First-principles data

Compound & Space group & Case & Functional & Remark & net magnetic moment μ [Bohr magnetons per atom] & experiment \\
\hline
Au₅Ni₂RbCs₂ & #38 & - & GGA-PBE & - & 0.05 & - \\
CdCl2-type CoCl2 & R-3m & - & mBJ & - & 1.00 & - \\
Co₄NbTi & #216 & -1.5% biaxial strain in the (001) plane & DFT-LDA & - & 0.00 & - \\
Fe₃Sr₄F₁₄ & #189 & - & PBE+U & - & 0.57 & - \\
Ni & Im-3m & - & GGA-PBE & - & 0.52 & Ni (bcc, Im-3m): saturation moment per atom 0.52 μB (film, grown on GaAs(100), thickness up to 3.5 nm) \\
FeBi₂ScO₆ & #146 & -0.75% uniaxial strain along [0001] & HSEsol & not the ground state & 0.50 & - \\
FeCoNaF₆ & #102 & - & PBE+U & - & 0.22 & - \\
CoZrScGe₄ & #63 & - & GGA-PBE & - & 0.00 & - \\
Fe₄NbSc & #187 & at 5 GPa & r²SCAN & - & 1.18 & Sc0.5Nb0.5Fe2 (alloy, P63/mmc) at ambient pressure: saturation moment per atom 0.1433 μB (4 K, magnetometry) \\
VLi₄KO₅ & #2 & - & r²SCAN & - & 0.00 & - \\
Ga₂Ag₃Fe₃ & #47 & +3.38% shear strain between [010] and [001] & GGA-PBE & - & 0.90 & - \\
MnFeAs & P4/nmm & +0.5% biaxial strain in the (001) plane & GGA-PBE & - & 0.00 & - \\